{"compound": "BaZn2O3", "space_group": "Immm", "method": "HSEsol", "calculated E_g^dir [eV]": 3.74, "calculated E_g^SOC [eV]": 3.19, "theoretical density [g/cm³]": 6.80, "formation energy ΔE_cp relative to the most competing phases [meV/atom]": 24}
{"compound": "hexagonal Ga₄MgSr", "space_group": "P6/mmm, No. 191", "method": "r2SCAN, from the Fermi surface", "direction-averaged plasma frequency [eV]": 6.56}
{"compound": "rhombohedral Sb₃SiSe₆", "space_group": "R3, No. 146", "method": "rev-vdW-DF2", "average volume per atom [A^3/atom]": 29}
{"compound": "chalcopyrite AlAgTe₂", "system": "temperature: 300", "method": "Boltzmann equation in PET-MAD, on a structure that the potential relaxed and DFT didn't", "off-diagonal share of the lattice thermal conductivity at 300 K in an MLIP-based BTE calculation [%]": 3.29, "fraction of the scattering of heat-carrying phonons arising from four-phonon (4ph) processes at 300 K in a Boltzmann transport calculation with a machine learning interatomic potential (MLIP) [%]": 22.3, "thermal-conductivity-weighted median phonon mean free path at 300 K from the BTE with a machine-learning interatomic potential [nm]": 79.4, "lattice thermal conductivity along the a axis at 300 K from the Boltzmann transport equation with a machine learning interatomic potential [W/mK]": 2.43, "lattice thermal conductivity along the b axis at 300 K from the Boltzmann transport equation with a machine-learning potential [W/mK]": 2.43, "c-axis phonon thermal conductivity κ_ph at T = 300 K (Boltzmann transport equation, MLFF) [W/mK]": 2.25}
{"compound": "monoclinic InCdAgPo₃", "space_group": "Cm, No. 8", "method": "Boltzmann equation in r2SCAN+rVV10", "average relative linewidth ⟨Γ/ω⟩ at 300 K from the r2SCAN phonon Boltzmann equation [%]": 9.83}
{"compound": "tetragonal Zn₂GeTe₄", "space_group": "I-42m, No. 121", "method": "r²SCAN", "incompressibility [GPa]": 32}
{"compound": "cubic Hf₄BN₃", "space_group": "Pm-3m, No. 221", "method": "a learned potential, harmonic, on a structure that the potential relaxed and DFT didn't", "wavenumber of the lowest-lying q = 0 optical phonon computed with an ML potential (negative for an unstable mode) [cm^-1]": 151, "maximum phonon frequency at Γ from a machine-learned interatomic potential (no NAC) [cm^-1]": 637, "lowest phonon frequency at cell-doubling wavevectors from a machine-learning potential (negative if imaginary) [cm^-1]": 88, "most negative phonon frequency (MLIP, 0 if no imaginary modes) [cm^-1]": 0, "MLIP maximum phonon frequency [cm^-1]": 703, "MLIP-predicted mean phonon wavenumber [cm^-1]": 342}
{"compound": "SnS2", "space_group": "Fd-3m", "method": "r²SCAN", "lattice thermal conductivity κ_a at 300 K from r2SCAN BTE calculations [W/mK]": 6.53, "BTE-calculated b-direction phonon thermal conductivity κ_ph at 300 K in r2SCAN [W/mK]": 6.53, "c-axis lattice thermal conductivity at 300 K from the Boltzmann transport equation with r2SCAN [W/mK]": 6.53, "r2SCAN BTE mean free path Λ_50 at 50% thermal conductivity accumulation at 300 K [nm]": 108.2, "isotope-pure κ_ph at T = 300 K, averaged over directions (BTE, r2SCAN) [W/mK]": 6.66, "Γ_4ph/Γ_total of heat-carrying phonons at 300 K (r2SCAN, BTE) [%]": 3.5, "experiment": "SnS2 (P-3m1): thermal conductivity = 3.45 W/(m K) (nanostructure, 16 nm, in the basal plane, 295 K, microfabricated thermoelectric measurement platform)"}